Simulation summary

formula & symmetry & theory & remark & result & lab value \\
\hline
fluorite-type MnF₂ & - & r²SCAN+U & - & computed minimum direct band gap 4.11 eV & MnF2 (rutile, P42/mnm): band gap = 9.0 eV \\
Bi₂GeSe₄ & #166 & HSE06 & - & computed minimum direct band gap 0.86 eV & - \\
NbCuCl₆ & #1 & HSE06 & - & computed minimum direct band gap 2.00 eV & - \\
BiSbS₂I₂ & #26 & HSE06 & - & computed minimum direct band gap 2.42 eV & - \\
VZn₂N₃ & #36 & HSE06 & - & computed minimum direct band gap 2.53 eV & VZn2N3 (alloy, P63mc): band gap = 2.15 eV (film, optical transmittance edge) \\
Al₂CdO₄ & #82 & HSE06 & - & computed minimum direct band gap 4.77 eV & - \\
LaBa₂AsO₆ & #225 & HSE06 & - & computed minimum direct band gap 5.70 eV & - \\
TlCsTe₂ & #119 & HSE06 & - & computed minimum direct band gap 0.73 eV & - \\
PbSeF₆ & #148 & HSE06 & - & computed minimum direct band gap 5.01 eV & - \\
TlCaI3 & Cmcm & HSE06 & - & computed minimum direct band gap 4.25 eV & - \\
Cu₃TeI & #25 & HSE06 & - & computed minimum direct band gap 1.27 eV & - \\
AgK₂SbS₃ & #198 & r²SCAN & - & computed minimum direct band gap 2.47 eV & - \\
LuCl3 & P63/mmc & HSE06 & - & computed minimum direct band gap 4.80 eV & - \\
HgLiSI & #33 & HSE06 & - & computed minimum direct band gap 3.49 eV; computed band gap including spin-orbit coupling 3.29 eV & - \\
SrO₂C₂N₂ & #43 & HSE06 & - & computed minimum direct band gap 6.64 eV & - \\
CsBSe2 & Cmce & r²SCAN+rVV10 & - & computed minimum direct band gap 2.50 eV & - \\
AuKTe & #63 & r²SCAN+rVV10 & - & computed minimum direct band gap 2.16 eV & - \\
VReO6 & P4mm & HSE06 & - & computed minimum direct band gap 0.74 eV & - \\
Be₃Rb₄P₃Br & #187 & HSE06 & - & computed minimum direct band gap 2.44 eV & - \\
MgPbF₄ & #36 & HSE06 & - & computed minimum direct band gap 6.47 eV & - \\
BaZn2P2 & P-3m1 & HSE06 & - & computed minimum direct band gap 1.61 eV & - \\
NaZn2AlTe4 & I-4 & HSE06 & - & computed minimum direct band gap 2.01 eV & - \\
Ta₄Sc₂O₂Se₁₁ & #12 & HSE06 & - & computed minimum direct band gap 0.23 eV; computed band gap including spin-orbit coupling 0.17 eV & - \\
SnMnCa & #129 & HSE06 & - & computed minimum direct band gap 0.48 eV & - \\
CsCl-type RbCl & - & HSE06 & - & computed minimum direct band gap 6.59 eV & RbCl (rocksalt, Fm-3m): band gap = 8.2 eV (80 K, direct, Γ15(3/2)-Γ1 interband threshold, optical absorption) \\
TiMg₂S₄ & #65 & HSE06 & - & computed minimum direct band gap 1.46 eV; calculated density 2.76 g/cm^3 & - \\
BiNaKSbSe₄ & #5 & HSE06 & - & computed minimum direct band gap 1.68 eV & - \\
SnRbCl₃ & #14 & HSE06 & - & computed minimum direct band gap 3.56 eV & - \\
Y2Ti3MoO12 & P21 & HSE06 & - & computed minimum direct band gap 3.76 eV & - \\
RhScPr₂O₆ & #14 & HSE06 & 4f levels left out & computed minimum direct band gap 3.68 eV & - \\
KScS₂O₈ & #147 & HSE06 & - & computed minimum direct band gap 6.83 eV & - \\
KInS₂O₈ & #148 & HSE06 & - & computed minimum direct band gap 6.41 eV & - \\